We ran r²SCAN on Mg<sub>2</sub>LiY in P4/mmm (superlattice with a 2 + 2 repeat) and found that its formation enthalpy is -0.07 eV per atom.
When MnFeNi<sub>4</sub>Ga<sub>2</sub> in P4/mmm is calculated with vdW-DF-cx, the net magnetic moment μ is 0.90 μB/atom.
We ran DD-RSH-CAM on ZrSnSi<sub>2</sub>O<sub>8</sub> in I-4 (superlattice with a 1 + 1 repeat) and found that its strong-absorption edge at α = 10 × 10⁴ cm⁻¹ is 6.631 eV, its optical reflectance for 589 nm light is 9.224 %, its refractive index at 589 nm is 1.872, its extinction coefficient at 589 nm is 0.000, its refractive index at 193 nm is 2.258 and its extinction coefficient at 193 nm is 0.088.
We ran SevenNet-0 (machine-learned potential) on Zr6Ga2CN in C2/m (1 + 1 superlattice) and found that its bulk modulus is 118 GPa.
When Mg<sub>4</sub>ZnHgAs<sub>4</sub> in P3m1 (superlattice with a 2 + 2 repeat) is calculated with EV93, the strong-absorption edge at α = 10 × 10⁴ cm⁻¹ is 1.557 eV, the optical reflectance for 589 nm light is 42.70 %, the refractive index at 589 nm is 4.373, the extinction coefficient at 589 nm is 1.288, the refractive index at 193 nm is 0.946 and the extinction coefficient at 193 nm is 2.357.
When Er<sub>2</sub>SbSe in R-3m is calculated with HSE06, the net magnetic moment μ is 1.52 μB/atom.
We ran SCAN on tantalum arsenide (TaAs) in I4<sub>1</sub>md and found that its calculated band gap is 0.00 eV.
When TaNbAu<sub>8</sub>Ag<sub>2</sub> in P4/mmm (superlattice with a 2 + 2 repeat) is calculated with r²SCAN, the mass per unit volume is 16.36 g/cm^3.
When Pd3Cd in P63/mmc is calculated with HSE03, the atomic volume is 16.1 Å3/atom.
We ran SevenNet-0 (machine-learned potential) on Ta<sub>2</sub>WMn in P4/mmm and found that its formation enthalpy is -0.21 eV per atom.
When magnesium sesquicarbide (Mg<sub>2</sub>C<sub>3</sub>) in C2/m is calculated with r²SCAN, the lattice parameter along the a axis is 4.763 Å, the lattice constant b is 4.670 Å, the cell length c is 5.006 Å, the mass per unit volume is 2.604 g/cm^3, the average distance from each atom to its closest neighbor is 1.687 Å and the lattice angle β of the conventional cell is 104.2 °. When it is measured, a = 4.831, b = 4.7 Å (synchrotron powder X-ray diffraction, on the paper's own axes) and the density is 2.58 g/cm³ (β, monoclinic).
We ran G0W0+BSE on SnGeSe4 in I-4 (1 + 1 superlattice) and found that its median optical transition energy E<sub>med</sub> is 5.074 eV.
We ran PBEsol on WNi2 in Cmcm and found that its formation enthalpy is -0.08 eV per atom.
We ran r²SCAN on ZrPdPtGe<sub>2</sub> in I-4m2 and found that its optical reflectance for 589 nm light is 50.86 %, its refractive index at 589 nm is 2.981, its extinction coefficient at 589 nm is 2.901, its refractive index at 193 nm is 1.865 and its extinction coefficient at 193 nm is 2.015.
We ran SevenNet-l3i5 (machine-learned potential) on Hf<sub>3</sub>Zr<sub>3</sub>N<sub>2</sub> in R-3 (superlattice with a 2 + 2 repeat) and found that its atomic volume is 18.0 Å3/atom.
When Co2NiCuIn4 in Pmm2 is calculated with SevenNet-0 (machine-learned potential), the formation enthalpy is 0.06 eV per atom.